CdTeMoO₆ (No. 113) / rev-vdW-DF2 / volume: 14.1 Å³/atom; vs measured: volume 14.05 Å³/atom (diffraction)
Pd₂Te₂SeS (No. 156), N substituting for Se (site 2 of 2), 1-in-6 replacement / r2SCAN+rVV10 / substitution energy: 3.81 eV